DFT results

Q: What does PBEsol give for GaAl2N3 (Cm, #8) (at the lattice parameters of InAl2N3)?
A: The orientationally averaged effective hole mass (harmonic average) is 0.503 m₀.

Q: What does optB86b-vdW give for HfAgSn (P-62m, #189) (remark: doubtful: it includes the strain energy of another functional's geometry)?
A: The E_form is -0.1 eV per atom.

Task: estimate the PBE result for TaSi2CGe2 (P3m1, #156).
Answer: mean atomic volume 18 Å³ per atom

Q: What does PBE give for HfZrSi2O8 (I-4m2, #119)?
A: The mean atomic volume is 11 Å³ per atom.

Task: estimate the PBE result for Ti3CoPd2Ge3 (Amm2, #38) (+0.5% [100] uniaxial strain).
Answer: mean atomic volume 15 Å³ per atom

Q: What does r2SCAN give for aluminium antimonide (AlSb) (-2.4% (001) biaxial strain) (remark: without LO-TO splitting)?
A: The ω_max(Γ) is 328 cm^-1.
As measured, unstrained AlSb (F-43m) has a highest zone-centre phonon of 319 cm⁻¹ (infrared reststrahlen reflectivity).

Q: What does PET-OMAD-S+D3(BJ) (machine-learned potential) give for ZrSSe (P3m1, #156) (+2.4% [11-20] uniaxial strain)?
A: The strain energy Es is 4.025 meV atom⁻¹ and the axial stress under uniaxial loading (tensile positive) is 2.500 GPa.

Task: estimate the PBEsol result for Sc3GaO6 (R3, #146).
Answer: ρ_calc 4.525 g/cc, mean nearest-neighbour (NN) spacing 2.004 Å, a-axis lattice constant 5.232 Å, c lattice constant 13.96 Å and ⟨dNN⟩ (Sc site, 6-fold coordination) 2.113 Å

Q: What does PBE give for NaZnAs (P4/nmm) (+1.5% biaxial strain in the (001) plane)?
A: The softest optical mode frequency at q = 0 (negative if unstable) is 47.28 cm^-1.

Task: estimate the PBE result for Zn2HfSnO6 (R3, #146).
Answer: mean atomic volume 12 Å³ per atom

Task: estimate the HSE06@PBE result for ordered Mg0.5Zn0.5F2 (I41/amd, #141).
Answer: calculated minimum vertical band gap 6.621 eV

Q: What does r2SCAN give for titanium orthosilicate (TiSiO4) (Cmmm, #65)?
A: The calculated bandgap energy is 1.5 eV.

Q: What does PBE give for GeSi2C3 (P63mc, #186)?
A: The conduction-band effective mass is 0.44 m₀.

Task: estimate the PBE+D3(BJ) result for TiPS3 (R-3) (-2% biaxial strain in the (0001) plane).
Answer: strain perpendicular to the (0001) plane 1.751 %

Task: estimate the SevenNet-0 (machine-learned potential) result for ScAlB2N4 (Pm) (-3% uniaxial strain along [001], other dimensions held).
Answer: strain energy Es 10.38 meV atom⁻¹ and axial stress under uniaxial loading (tensile positive) -13.12 GPa

Task: estimate the PBE result for Ga2ScN3 (P63mc, #186) (+1.6% [11-20] uniaxial strain).
Answer: mean ε_trans -0.449 %

Task: estimate the PBE result for zinc monoselenide (ZnSe) (P63mc, #186).
Answer: ρ_calc 5.069 g/cc, mean nearest-neighbour (NN) spacing 2.485 Å, a-axis lattice constant 4.057 Å, c lattice constant 26.54 Å and ⟨dNN⟩ (Se site, 4-fold coordination) 2.486 Å
When ZnSe (F-43m) is measured, the density is 5.266 g/cm³.

Q: What does revPBE+D3(BJ) give for ZnAl2S4 (Fd-3m)?
A: The mean atomic volume is 18 Å³ per atom.
In experiments on it, the volume is 17.88 Å³/atom (diffraction).

Task: estimate the PET-MAD-S 1.6 (machine-learned potential) result for W2Si3Ge (Amm2) (+0.8% biaxial strain in the (001) plane).
Answer: mean atomic volume 14 Å³ per atom

Task: estimate the PBE result for Ga2AlAs2Bi (I-4m2, #119) (remark: doubtful).
Answer: Voigt–Reuss–Hill shear modulus 29.02 GPa, Hill-averaged Young's modulus 73.38 GPa, elastic modulus C11 93.99 GPa, elastic modulus C12 26.25 GPa, elastic modulus C13 36.67 GPa and elastic modulus C33 79.91 GPa

Task: estimate the PBEsol result for V4C3N (Pm-3m, #221) (at the lattice parameters of Ti4C3N).
Answer: mean nearest-neighbour (NN) spacing 2.138 Å and ⟨dNN⟩ (V site, 6-fold coordination) 2.138 Å

Task: estimate the PBEsol result for Sc2InGaO6 (R3, #146) (ε = -3% along [0001], all other strain components zero).
Answer: mean nearest-neighbour (NN) spacing 1.999 Å, shortest bond length from O to its first coordination sphere 1.944 Å and longest center-to-vertex distance in the O coordination polyhedron 2.252 Å

Task: estimate the HSE06@PBE result for HfPtS4 (P2/m, #10).
Answer: calculated bandgap energy 1.3 eV

Q: What does GFN1-xTB (tight binding) give for GaB3N2P2 (Imm2, #44) (remark: without LO-TO splitting)?
A: The ω_max(Γ) is 1209 cm^-1.